B2 HoHg: calculated and measured properties

Volume
- calculated, r²SCAN: 24.75 Å³/atom
- lab: 24.23 Å³/atom (diffraction)
- lab: 24.51 Å³/atom (diffraction)